{"compound": "WNbCo6", "space_group": "P4/mmm, #123", "system": "under biaxial strain of +2.4% in the (001) plane", "method": "DFT-r2SCAN", "atomic volume [Å3/atom]": 11.8}
{"compound": "SiPdGe", "space_group": "P4/nmm, #129", "method": "DFT-PBE", "atomic volume [Å3/atom]": 16.8}
{"compound": "CdZnSeTe", "space_group": "Pmm2, #25", "method": "SevenNet-0 (machine-learned potential)", "atomic volume [Å3/atom]": 29.6}
{"compound": "Nb2TaGeO8", "space_group": "Pmm2, #25", "system": "under an applied pressure of 4 GPa", "method": "DFT-PBEsol", "atomic volume [Å3/atom]": 10.2}
{"compound": "Sn2ScTaO6", "space_group": "Fm-3m, #225", "system": "under an applied pressure of 20 GPa", "method": "LAK", "atomic volume [Å3/atom]": 12.5}
{"compound": "Ru3Pt2Ni3", "space_group": "P4mm, #99", "method": "PET-OMat-S (machine-learned potential)", "atomic volume [Å3/atom]": 13.2}
{"compound": "Al", "system": "under an applied pressure of 9 GPa", "measured": "Al (Fm-3m) at ambient pressure: volume 16.60 Å³/atom (diffraction)", "method": "MEAM (force field)", "atomic volume [Å3/atom]": 15.1}
{"compound": "MgSnS3", "space_group": "P1, #1", "method": "MACE-MPA-0 (machine-learned potential)", "atomic volume [Å3/atom]": 22.7}
{"compound": "In3GaTe2Se2", "space_group": "Cm, #8", "method": "PET-MAD-S 1.6+D3(BJ) (machine-learned potential)", "atomic volume [Å3/atom]": 31.6}
{"compound": "Fe5Co2", "space_group": "Fmmm, #69", "method": "EAM (force field)", "atomic volume [Å3/atom]": 11.5}
{"compound": "Nb3TiO8", "space_group": "C222, #21", "method": "SevenNet-0 (machine-learned potential)", "remark": "doubtful: it relaxed to a cell whose proportions differ from the given one's by over 8%", "atomic volume [Å3/atom]": 12.9}
{"compound": "Hg4CdSeTe4", "space_group": "R3m, #160", "method": "DFT-PBEsol", "atomic volume [Å3/atom]": 33.5}
{"compound": "TiSi2O6", "space_group": "C222, #21", "system": "under biaxial strain of +1.2% in the (100) plane", "method": "rigid-ion Morse (force field)", "atomic volume [Å3/atom]": 15.7}
{"compound": "Hf3ZrO8", "space_group": "P-4m2", "method": "DFT-PBEsol", "atomic volume [Å3/atom]": 11.0}
{"compound": "Bi2SeTe2", "space_group": "R3m", "method": "PBE+D3(BJ)", "atomic volume [Å3/atom]": 31.6}
{"compound": "CuAu-ordered Ga2AsSb", "space_group": "P-4m2", "method": "DFT-PBEsol", "atomic volume [Å3/atom]": 25.6}
{"compound": "Hf5N5O2", "space_group": "C2/m, #12", "method": "vdW-DF2", "atomic volume [Å3/atom]": 12.4}
{"compound": "V6GeSi", "space_group": "Pm-3, #200", "system": "uniaxial strain ∥ [001]: +1%", "method": "PET-OMat-S (machine-learned potential)", "atomic volume [Å3/atom]": 13.3}
{"compound": "MgCdZnO3", "space_group": "Cm, #8", "system": "under biaxial strain of +3% in the (001) plane", "method": "SevenNet-l3i5 (machine-learned potential)", "atomic volume [Å3/atom]": 14.1}
{"compound": "Ta2SiGe", "space_group": "Pmm2", "system": "+0.5% uniaxial strain along [010]", "method": "DFT-PBEsol", "atomic volume [Å3/atom]": 16.1}
{"compound": "La2Ag4CaCd", "space_group": "P4/mmm, #123", "method": "DFT-PBEsol", "atomic volume [Å3/atom]": 23.7}
{"compound": "MgCd2ZnTe4", "space_group": "I-4, #82", "system": "under biaxial strain of -0.5% in the (001) plane", "method": "PET-OMat-S (machine-learned potential)", "atomic volume [Å3/atom]": 33.9}
{"compound": "Hg3Zn3S5Se", "space_group": "P3m1", "system": "+2% biaxial strain in the (0001) plane", "method": "MACE-MPA-0+D3(BJ) (machine-learned potential)", "atomic volume [Å3/atom]": 23.6}
{"compound": "ScGa2AlO6", "space_group": "R3, #146", "method": "DFT (LDA)", "atomic volume [Å3/atom]": 9.6}
{"compound": "MgRh4O8", "space_group": "R3m", "method": "MACE-MPA-0 (machine-learned potential)", "atomic volume [Å3/atom]": 12.3}
{"compound": "Co3NiGeSi3", "space_group": "R3, #146", "method": "MACE-MPA-0 (machine-learned potential)", "atomic volume [Å3/atom]": 11.2}
{"compound": "HfTe5", "space_group": "Cmcm, #63", "system": "under biaxial strain of -1% in the (010) plane", "measured": "unstrained HfTe5 (Cmcm): volume 32.95 Å³/atom (diffraction)", "method": "PBE+D3(BJ)", "atomic volume [Å3/atom]": 31.2}
{"compound": "Ta2MoRu3Si3", "space_group": "Amm2", "method": "DFT-r2SCAN", "atomic volume [Å3/atom]": 14.4}
{"compound": "WMo3S8", "space_group": "Pmm2, #25", "system": "under biaxial strain of -2.4% in the (010) plane", "method": "PBE+D3(BJ)", "atomic volume [Å3/atom]": 16.6}
{"compound": "WTiO4", "space_group": "Cmmm, #65", "system": "under biaxial strain of -1% in the (010) plane", "method": "DFT-PBE", "atomic volume [Å3/atom]": 10.9}
{"compound": "Zn2SnGeO6", "space_group": "R3", "system": "+1.2% biaxial strain in the (0001) plane", "method": "optB88-vdW", "atomic volume [Å3/atom]": 11.3}
{"compound": "nitratine (NaNO3)", "space_group": "R-3c", "system": "at 2 GPa", "measured": "NaNO3 (R-3c) at ambient pressure: volume 12.28 Å³/atom (diffraction)", "method": "DFT (LDA)", "atomic volume [Å3/atom]": 10.7}